Calculated properties

compound, space group, method, result, observed
BaLa2ZnO5, "I4/mcm, no. 140", r²SCAN, shear modulus 59 GPa; Young's modulus 152 GPa, -
Cs2HgPdBr6, "I4/mmm, no. 139", HSEsol, formation energy per atom -1.15 eV/atom, -
TaF5, "I4/m, no. 87", r²SCAN+rVV10, calculated band gap 5.68 eV, -
EuSi3, "I-4m2, no. 119", r²SCAN, mean atomic volume 20.5 Å³ per atom, -
K2NaInP2, "Ibam, no. 72", HSEsol, mean atomic volume 26.7 Å³ per atom, volume = 27.34 Å³/atom (diffraction)
Tl3Fe2Cl9, "P-3m1, no. 164", r²SCAN+U+rVV10, mean atomic volume 24.6 Å³ per atom, -
Eu2BN2Cl, R-3m, r²SCAN, mean atomic volume 19.7 Å³ per atom, -
BeAlH5, P21, HSE06, magnetic moment per atom 0.00 μB per atom, -
Cs2Li2HfTe4, "C222, no. 21", r²SCAN, magnetic moment per atom 0.00 μB per atom, -
K4BaU3O12, "Im-3m, no. 229", r²SCAN+rVV10, mean atomic volume 17.0 Å³ per atom, volume = 16.59 Å³/atom (diffraction)
SrAgAs, P63/mmc, r²SCAN, magnetic moment per atom 0.00 μB per atom, -
Ho4Ni2InGe4, C2/m, PBE, density 9.01 g/cm3; signed distance to the hull of all other phases (positive above) -17 meV atom⁻¹; Fermi-level density of states 0.31 per eV per atom, -
NaSnP, P63mc, HSE06, calculated Eg (direct) 1.50 eV, -
RbCrH2O, "Ama2, no. 40", HSE06, mean atomic volume 15.5 Å³ per atom, -
Li3Co2Si2, "R-3m, no. 166", r²SCAN, density 3.93 g/cm3; cohesive energy 3.66 eV/atom; Fermi-level density of states 0.30 per eV per atom, -
YMgSi, "I4/mmm, no. 139", r²SCAN, shear modulus 57 GPa; Young's modulus 135 GPa, -
Rb2Ni3Se4, Fddd, r²SCAN+rVV10, formation energy per atom -0.75 eV/atom, -
HgSe, "P63/mmc, no. 194", PBE, magnetic moment per atom 0.00 μB per atom, -
Mn2CrHf2N5, "C2/m, no. 12", r²SCAN, maximum local magnetic moment 3.91 μB; magnetic polarization J 0.00 T; energy change from FM to the most stable non-FM ordering -28 meV per magnetic atom, -
NaO4H7, "Cm, no. 8", "a learned potential, which relaxed it where DFT didn't", average atomic volume at the MLIP-relaxed geometry 7.63 Å³ per atom; MLIP formation energy of the MLIP-relaxed structure -1.214 eV/atom; energy relative to competing phases after MLIP-only relaxation 27 meV atom⁻¹, -
CsLuSnS4, "P21, no. 4", r²SCAN+rVV10, mean atomic volume 28.3 Å³ per atom, -
elpasolite K2NaScF6, "Fm-3m, no. 225", HSE06, calculated Eg (direct) 9.01 eV; density 2.80 g/cm3; signed distance to the hull of all other phases (positive above) 5 meV atom⁻¹, -
Na2TiS3, "C2/m, no. 12", PBE, density 2.64 g/cm3; cohesive energy 4.06 eV/atom, -
Li5Cu9S9, "R3m, no. 160", PBEsol, mean atomic volume 15.6 Å³ per atom, -